calcium lanthanum sulfide (CaLa2S4) [#55], start: r²SCAN by G0W0 from r²SCAN -> minimum direct band gap Eg (G0W0 on r2SCAN) 2.65 eV, difference between the direct and fundamental band gaps (G0W0 from r2SCAN) 0.00 eV; vs lab value: CaLa2S4 (Th3P4 type, I-43d): band gap = 2.7 eV (powder)
radium fluoride (RaF2) [#225] by r²SCAN0 -> calculated Eg^dir 9.23 eV, D_calc 6.79 g/cm^3, E_compound − E_competing phases -922 meV atom⁻¹; vs lab value: density = 6.7 g/cm³ (cubic, 298 K)
AgHgBr3 [Cm] by r²SCAN+rVV10 -> D_calc 6.34 g/cm^3, E_compound − E_competing phases 40 meV atom⁻¹, energy of cohesion 2.13 eV atom⁻¹
SrH3BO4 [#146] by a learned potential, which relaxed it where DFT didn't -> MLIP-optimized volume 9.24 Å3/atom, ΔEf (MLIP-only relaxation) -2.089 eV atom⁻¹, ML-predicted energy above hull at the ML-relaxed geometry 64 meV atom⁻¹
Sc2FeSi2 [#12], double counting: fixed, kelvin: 600 by PBEsol+DMFT at 600 K with a fixed double counting -> share of the density of states projected onto magnetic ions at the poorer gap edge in dynamical mean-field theory (0 if there is no gap or a wide band sets it) 0.0 %, DMFT lasting moment m averaged over the Fe sites 0.4 μB
NiVO3 [#2], double counting: following, kelvin: 600 by PBEsol+DMFT at 600 K, paramagnetic -> maximum single-axis long-lived local moment of the paramagnetic phase from DMFT 1.8 μB, maximum DMFT instantaneous local moment √⟨m_z²⟩ 1.90 μB
KMg2InCl6 [#31] by the Bethe-Salpeter equation (on r²SCAN's bands) -> lowest singlet exciton binding energy from the Bethe–Salpeter equation 0.730 eV, E(first bright exciton) − E(S1) 0.000 meV, offset above S1 of the lowest singlet exciton that is not optically dark 0.000 meV, first bright exciton's total oscillator strength 1.67 per nm³, lowest bright exciton oscillator strength for optimally polarised light 5.0 per nm³, E(S1) − E(T1) 1179.8 meV
GdPaPt2 [Pmmn] by r2SCAN -> mean atomic volume 21.8 Å3/atom
CaMgPt [#62] by r2SCAN -> net magnetization 0.00 μB/atom
K3Ni4Co2Te6 [Immm], double counting: fixed, kelvin: 600 by PBEsol+DMFT at 600 K with a fixed double counting, paramagnetic -> DMFT-calculated electronic gap of the paramagnet 0.0 eV, m*/m_band (DMFT) 2.4, Sommerfeld coefficient γ per formula unit from DMFT 98.6 mJ/(mol K²), maximum single-axis long-lived local moment of the paramagnetic phase from DMFT 1.3 μB, maximum DMFT instantaneous local moment √⟨m_z²⟩ 1.77 μB
ZrPtSn [#190] by r2SCAN -> calculated band gap 0.00 eV
ZrBrCl [P63mc] by r²SCAN+rVV10 -> mean atomic volume 23.1 Å3/atom
Ce4B7C9 [#25] by r2SCAN -> mean atomic volume 10.9 Å3/atom
NaAuTe4 [#14] by r²SCAN+rVV10 -> shear modulus 10 GPa, tensile modulus 27 GPa
Li2NiF5 [#12], double counting: following, kelvin: 600 by PBEsol+DMFT at 600 K with no U on the anions -> share of the density of states projected onto magnetic ions at the poorer gap edge in dynamical mean-field theory (0 if there is no gap or a wide band sets it) 0.0 %
potassium metavanadate (KVO3) [#57] by r2SCAN -> mean atomic volume 15.7 Å3/atom; vs lab value: volume = 15.87 Å³/atom (diffraction)
La4Y2OsCd2 [#71] by r2SCAN -> E_compound − E_competing phases 61 meV atom⁻¹, electronic density of states at the Fermi level N(EF) 0.97 per eV per atom
NaMnF4 [C2/c] by r²SCAN+U+rVV10 -> mean atomic volume 11.9 Å3/atom; vs lab value: NaMnF4 (P21/c): volume = 12.78 Å³/atom (diffraction)
MoAlB MAB phase by PBE -> ΔEf -0.45 eV atom⁻¹; vs lab value: formation enthalpy = -132 kJ/mol (layered orthorhombic MoAlB, ceramic, 298 K, thermal analysis and calorimetry with literature data for MoB and Al)
CuIn2TiO6 [#14] by r²SCAN+U -> mean atomic volume 11.1 Å3/atom
Sr2Ca3B3N6 [#69] by r²SCAN+rVV10 -> ΔEf -1.31 eV atom⁻¹
Cs2TlTaS4 [#39], wavelength: 2090 by at 2090 nm, r²SCAN carried to HSE06's gap by Miller's rule -> highest phase-matchable effective SHG coefficient at 2090 nm 3.02 pm/V, phase-matched figure of merit d_eff²/n³ at 2090 nm 1.16 pm²/V², powder d_eff (λ = 2090 nm) 3.16 pm/V, d_max at 2090 nm for E(2ω) ∥ E(ω) 4.45 pm/V
magnesium cobalt hydride (Mg2CoH5) [#107] by r2SCAN -> D_calc 2.92 g/cm^3, E_compound − E_competing phases 12 meV atom⁻¹, energy of cohesion 2.77 eV atom⁻¹; vs lab value: Mg2CoH5 (P4/nmm): density = 2.882 g/cm³
RaCa2Bi2 [Cmc21] by r²SCAN+rVV10 -> ΔEf -1.05 eV atom⁻¹